DFT results

compound; symmetry; system; functional; remark; result; observed
Ba2Si3Ge; Imm2; +3% uniaxial strain along [010]; GGA-PBEsol; -; "lattice constant a 4.498 angstrom; cell length b 4.856 angstrom; c lattice constant 14.16 angstrom; calculated density 4.633 g/cm³; average nearest-neighbor distance 2.673 angstrom; minimum first-shell coordination distance d_min of Si 2.333 angstrom"; -
Ge2SSe; P2_1/m; -; rev-vdW-DF2; -; "lattice constant a 4.356 angstrom; cell length b 3.789 angstrom; c lattice constant 10.75 angstrom; calculated density 4.796 g/cm³; average nearest-neighbor distance 2.495 angstrom; β (conventional cell) 90.63 °"; -
CPb3; P-4m2; +3% biaxial strain in the (001) plane; GGA-PBEsol; -; "lattice constant a 3.669 angstrom; c lattice constant 8.265 angstrom; calculated density 9.454 g/cm³; average nearest-neighbor distance 2.546 angstrom; minimum first-shell coordination distance d_min of C 2.290 angstrom; longest C–X distance (X = first-shell neighbor) 2.290 angstrom"; -
CrTaCN; Pmm2; at 4 GPa; GGA-PBE; doubtful; "lattice constant a 2.762 angstrom; cell length b 2.858 angstrom; c lattice constant 4.885 angstrom; calculated density 11.15 g/cm³; average nearest-neighbor distance 2.123 angstrom; average Cr-site bond length (6 nearest neighbors) 2.114 angstrom"; -
NiCo2Ru2Si10; Cm; +1% biaxial strain in the (001) plane; GGA-PBEsol; -; "lattice constant a 11.91 angstrom; cell length b 5.852 angstrom; c lattice constant 8.310 angstrom; calculated density 5.381 g/cm³; average nearest-neighbor distance 2.324 angstrom; minimum first-shell coordination distance d_min of Co 2.298 angstrom"; -
MoW2N3; Imm2; Imm2 order with 50% unlike pairs; r²SCAN; -; "lattice constant a 2.860 angstrom; cell length b 17.28 angstrom; c lattice constant 4.960 angstrom; calculated density 13.70 g/cm³; average nearest-neighbor distance 2.163 angstrom"; -
double perovskite TiCa2SiO6; -; -; GGA-PBEsol; -; "lattice constant a 7.405 angstrom; calculated density 4.124 g/cm³; average nearest-neighbor distance 1.960 angstrom"; a = 7.41 Å (diffraction)
GeBi2Te4; R-3m; -1% biaxial strain in the (0001) plane; rVV10; -; "lattice constant a 4.391 angstrom; c lattice constant 42.31 angstrom; calculated density 7.060 g/cm³; average nearest-neighbor distance 3.081 angstrom; minimum first-shell coordination distance d_min of Te 3.056 angstrom; longest Te–X distance (X = first-shell neighbor) 3.314 angstrom"; unstrained GeBi2Te4 (trigonal, R-3m): a = 4.323 Å, density 7.512 g/cm³ (X-ray density)
AlGa4InSb6; Cm; +1.5% biaxial strain in the (001) plane; r²SCAN; -; "lattice constant a 14.79 angstrom; cell length b 4.468 angstrom; c lattice constant 12.29 angstrom; calculated density 5.213 g/cm³; average nearest-neighbor distance 2.684 angstrom; minimum first-shell coordination distance d_min of Sb 2.658 angstrom"; -
CrPCl; P-6m2; at 4 GPa; rev-vdW-DF2; -; "lattice constant a 3.392 angstrom; c lattice constant 10.93 angstrom; calculated density 3.611 g/cm³; average nearest-neighbor distance 2.382 angstrom; minimum first-shell coordination distance d_min of P 2.266 angstrom; longest P–X distance (X = first-shell neighbor) 2.277 angstrom"; -
SiGe; P2/c; +1.5% biaxial strain in the (001) plane; GGA-PBE; -; "lattice constant a 2.814 angstrom; cell length b 7.227 angstrom; c lattice constant 3.765 angstrom; calculated density 4.715 g/cm³; average nearest-neighbor distance 2.544 angstrom; minimum first-shell coordination distance d_min of Si 2.477 angstrom"; -
InBAs2; P-4m2; -; GGA-PBE; -; "lattice constant a 3.784 angstrom; c lattice constant 5.831 angstrom; calculated density 5.479 g/cm³; average nearest-neighbor distance 2.302 angstrom; minimum first-shell coordination distance d_min of In 2.606 angstrom; longest In–X distance (X = first-shell neighbor) 2.606 angstrom"; -
TiZrHf2S8; Pmm2; at 4.5 GPa; GGA-PBEsol; -; "lattice constant a 4.177 angstrom; cell length b 8.646 angstrom; c lattice constant 6.144 angstrom; calculated density 5.631 g/cm³; average nearest-neighbor distance 2.465 angstrom; S-site bond distance averaged over the first neighbor shell 2.745 angstrom"; -
BaTiO3; Amm2; +1.2% biaxial strain in the (001) plane; GGA-PBEsol; -; "lattice constant a 4.008 angstrom; cell length b 5.752 angstrom; c lattice constant 5.674 angstrom; calculated density 5.919 g/cm³; average nearest-neighbor distance 2.071 angstrom; minimum first-shell coordination distance d_min of O 1.863 angstrom"; "BaTiO3 (Amm2): a = 3.99, b = 5.669, c = 5.682 Å (diffraction, on the paper's own axes); unstrained BaTiO3 (perovskite, P4mm): density 6.02 g/cm³"
TaCl2I2; Immm; -; r²SCAN+D3(BJ); -; "lattice constant a 7.511 angstrom; cell length b 8.206 angstrom; c lattice constant 9.848 angstrom; calculated density 5.533 g/cm³; average nearest-neighbor distance 2.522 angstrom"; a = 7.485 Å (single crystal, 295 K, single-crystal X-ray diffraction, on the paper's own axes)
Ti4ZrN5; Immm; -; r²SCAN; -; "lattice constant a 3.051 angstrom; cell length b 4.336 angstrom; c lattice constant 15.26 angstrom; calculated density 5.803 g/cm³; average nearest-neighbor distance 2.125 angstrom; minimum first-shell coordination distance d_min of N 2.114 angstrom"; -
ScLaO3; P6_3/mmc; +2% uniaxial strain along [0001]; GGA-PBEsol; -; "lattice constant a 3.713 angstrom; c lattice constant 12.47 angstrom; calculated density 5.172 g/cm³; average nearest-neighbor distance 2.133 angstrom; minimum first-shell coordination distance d_min of Sc 2.041 angstrom; longest Sc–X distance (X = first-shell neighbor) 2.144 angstrom"; unstrained ScLaO3 (perovskite, Pnma): density 5.786 g/cm³ (from unit-cell volume)
Zr2SnMoTe8; P2/m; -; rVV10; not the ground state; "lattice constant a 7.277 angstrom; cell length b 3.885 angstrom; c lattice constant 13.56 angstrom; calculated density 6.254 g/cm³; average nearest-neighbor distance 2.871 angstrom; β (conventional cell) 100.9 °"; -
GaIn2PSb2; I-4m2; +2% uniaxial strain along [001]; r²SCAN; -; "lattice constant a 4.353 angstrom; c lattice constant 18.99 angstrom; calculated density 5.295 g/cm³; average nearest-neighbor distance 2.637 angstrom; minimum first-shell coordination distance d_min of Sb 2.663 angstrom; longest Sb–X distance (X = first-shell neighbor) 2.806 angstrom"; -
CuPdCoFe; Pmmm; +3% biaxial strain in the (001) plane; GGA-PBEsol; -; "lattice constant a 3.587 angstrom; cell length b 3.748 angstrom; c lattice constant 3.688 angstrom; calculated density 9.535 g/cm³; average nearest-neighbor distance 2.572 angstrom; minimum first-shell coordination distance d_min of Pd 2.572 angstrom"; -
Zn2YLaCs2Te6; C2/m; -1% uniaxial strain along [001]; GGA-PBE; -; "lattice constant a 17.34 angstrom; cell length b 4.522 angstrom; c lattice constant 11.87 angstrom; calculated density 4.958 g/cm³; average nearest-neighbor distance 2.973 angstrom; minimum first-shell coordination distance d_min of Zn 2.655 angstrom"; -
Sn2In3; C2/m; -; GGA-PBE; -; "lattice constant a 17.48 angstrom; cell length b 4.673 angstrom; c lattice constant 3.403 angstrom; calculated density 7.043 g/cm³; average nearest-neighbor distance 3.316 angstrom; β (conventional cell) 99.32 °"; -
Sn2Ag3Au3; Pmm2; at 5 GPa; GGA-PBEsol; -; "lattice constant a 2.978 angstrom; cell length b 9.267 angstrom; c lattice constant 5.227 angstrom; calculated density 13.26 g/cm³; average nearest-neighbor distance 2.844 angstrom; minimum first-shell coordination distance d_min of Sn 2.950 angstrom"; -
InAg3Au; R3m; -0.75% biaxial strain in the (0001) plane; r²SCAN; -; "lattice constant a 3.000 angstrom; c lattice constant 35.62 angstrom; calculated density 11.40 g/cm³; average nearest-neighbor distance 2.904 angstrom; minimum first-shell coordination distance d_min of Ag 2.872 angstrom; longest Ag–X distance (X = first-shell neighbor) 3.031 angstrom"; -